Within DFT-r2SCAN, AgCuSb2Se4 in P2_1/c, #14 is found to have a cell volume per atom of 26 Å3/atom.
AsK2LiO4 in P2_12_12_1, #19 was studied in DFT-PBEsol, where its cell volume per atom equals 16 Å3/atom.
Within DFT-HSE06, S3SeZn4 in R3m, #160 is found to have a cell volume per atom of 21 Å3/atom.
GeP4Si2 in I-42m, #121 was studied in DFT-r2SCAN, where its cell volume per atom equals 20 Å3/atom.
As measured, ErNiO3 (P21/c) has a volume of 10.52 Å³/atom (diffraction). Within r2SCAN+U, the erbium nickel oxide ErNiO3 in P2_1/c, #14 is found to have a cell volume per atom of 10 Å3/atom.
Within r2SCAN+rVV10, BHgS in P-3m1, #164 is found to have a cell volume per atom of 17 Å3/atom.
Na2HgCd3Te5 in P-1 was studied in DFT-r2SCAN, where its cell volume per atom equals 34 Å3/atom.
rock-salt PSn was studied in DFT-r2SCAN, where its cell volume per atom equals 21 Å3/atom.
Within DFT-r2SCAN, CoRh2 intermetallic in Cm, #8 is found to have a cell volume per atom of 13 Å3/atom.
the lanthanum magnesium antimonide La3MgSb5 in P6_3/mcm, #193 was studied in DFT-r2SCAN, where its cell volume per atom equals 29 Å3/atom.
Within DFT-r2SCAN, BCPSi in P3m1, #156 is found to have a cell volume per atom of 11 Å3/atom.
Ag2O12Te2ThZn3 in I4_1/acd, #142 was studied in DFT-r2SCAN, where its cell volume per atom equals 13 Å3/atom.
Experiment gives Lu2O7Si2 (P41212) a volume of 11.70 Å³/atom (293 K, diffraction). Lu2O7Si2 in P4_12_12, #92 was studied in DFT-HSE06, where its cell volume per atom equals 12 Å3/atom.
Within DFT-r2SCAN, Tl2ZnSnS4 in I-42m is found to have a cell volume per atom of 25 Å3/atom.
the lanthanum bismuth telluride LaBiTe in P4/nmm, #129 was studied in r2SCAN+D4, where its cell volume per atom equals 33 Å3/atom.
B3O2F5 in P21/c was studied in DFT-r2SCAN, where its cell volume per atom equals 12 Å3/atom.
Within HSEsol, Al3BC2Si in R3m, #160 is found to have a cell volume per atom of 11 Å3/atom.
Within r2SCAN+D4, Li6SbTe2 in P-3m1 is found to have a cell volume per atom of 23 Å3/atom.
Rb9In4As7 in P-1 was studied in r2SCAN+rVV10, where its cell volume per atom equals 34 Å3/atom.
Within DFT-HSE06, CdCu4S8Sn2Zn in P-42m, #111 is found to have a cell volume per atom of 21 Å3/atom.
CuCo2AuO4 in R-3m was studied in r2SCAN+U, where its cell volume per atom equals 10 Å3/atom.
Ge5O6 in F-43m was studied in DFT-r2SCAN, where its cell volume per atom equals 22 Å3/atom.
Within r2SCAN+U, the platinum titanium oxide Pt2TiO6 in C2/m, #12 is found to have a cell volume per atom of 11 Å3/atom.
Ge4SSe3 in R3m, #160 was studied in r2SCAN+rVV10, where its cell volume per atom equals 22 Å3/atom.